When AgCuCdSiTe4 (space group I-4, No. 82) is calculated with HSE06 with spin-orbit coupling, the calculated band gap is 0.94 eV. When Cs2In2O3 (space group Pnc2) is calculated with an optimally tuned hybrid with spin-orbit coupling, the calculated band gap is 2.88 eV. When CoTaO4 (space group P-421m) is calculated with HSE, the calculated band gap is 3.55 eV. When NaBeB3O6 (space group Pna2_1, No. 33) is calculated with DD-RSH-CAM, the calculated band gap is 10.15 eV. We ran r²SCAN on KWO3 (space group Pm-3m, No. 221) and found that its calculated band gap is 0.00 eV. We ran DD-RSH-CAM with spin-orbit coupling on MgAuInS3 (space group R3m, No. 160) and found that its calculated band gap is 3.23 eV. When K2CdSiTe4 (space group I-42m) is calculated with r2SCANh, the calculated band gap is 1.96 eV. We ran HSE06+D3 on MgSeS (space group R3m) and found that its calculated band gap is 1.35 eV. When Zn2HfMo4N8 (space group P2/m, No. 10) is calculated with HSE, the calculated band gap is 0.28 eV. When Ba2TbInSe5 (space group Cmc2_1, No. 36) is calculated with HSE (remark: 4f levels left out), the calculated band gap is 2.03 eV. When CdGe7P2 (space group I-4m2) is calculated with HSE, the calculated band gap is 0.00 eV. We ran HSE on ZrS2 (space group P-3m1) and found that its calculated band gap is 1.50 eV. In experiments on it, the band gap is 1.7 eV. When NaAcO2 (space group P2_1/c, No. 14) is calculated with r2SCAN+rVV10, the calculated band gap is 3.82 eV. When Si2CTe (space group P-42_1m, No. 113) is calculated with HSE, the calculated band gap is 2.42 eV. We ran r2SCAN+rVV10 on Cd4InGaAs2S4 (space group Cm) and found that its calculated band gap is 0.77 eV. We ran r²SCAN on BiAlTeO6 (space group P312) and found that its calculated band gap is 3.11 eV. We ran HSE on NaMg7V2O9F (space group P4/mmm, No. 123) and found that its calculated band gap is 2.21 eV. When HgSbO3 (space group P4_12_12, No. 92) is calculated with HSE, the calculated band gap is 2.60 eV. When Al3O3(PO4) (space group R3m) is calculated with HSE, the calculated band gap is 7.41 eV. When Si3F10 (space group P1, No. 1) is calculated with HSE, the calculated band gap is 3.13 eV. We ran HSE on MgIn2SnN4 (space group Pmn2_1, No. 31) and found that its calculated band gap is 1.51 eV. We ran HSE on AlSbO3 (space group R-3, No. 148) and found that its calculated band gap is 4.13 eV. When YInO3 (yttrium indate) (space group P6_3cm, No. 185) is calculated with an optimally tuned hybrid with spin-orbit coupling, the calculated band gap is 4.31 eV. In experiments on it, the band gap is 3.8 eV (powder, diffuse reflectance edge). When PbO (lead monoxide) (space group P4/nmm, No. 129) is calculated with r²SCAN, the calculated band gap is 1.84 eV. In the lab, it shows a band gap of 1.9 eV (tetragonal, indirect). When PbPtO2 (space group Imma, No. 74) is calculated with r2SCAN+rVV10 (remark: without spin-orbit coupling), the calculated band gap is 0.16 eV. We ran r2SCAN+rVV10 on Cs2Cd3Te4 (space group Ibam, No. 72) and found that its calculated band gap is 2.17 eV. Experimentally, Cs2Cd3Te4 (Ibam) has a band gap of 2.45 eV (single crystal, direct, undoped). We ran r2SCAN+U on Mg2Ni3O8 (space group C2/m, No. 12) and found that its calculated band gap is 1.38 eV. When ZnBeS2 (space group P-4m2, No. 115) is calculated with HSE, the calculated band gap is 3.94 eV. We ran HSE on Ge2Po3O10 (space group P-1) and found that its calculated band gap is 3.65 eV. We ran HSE on RhIr2 (space group Pnma, No. 62) and found that its calculated band gap is 0.00 eV. When AuAl5S8 (space group F-43m) is calculated with r2SCANh, the calculated band gap is 2.24 eV. When Hg3V2O6 (space group P-1) is calculated with DD-r2SCANH with spin-orbit coupling, the calculated band gap is 1.58 eV.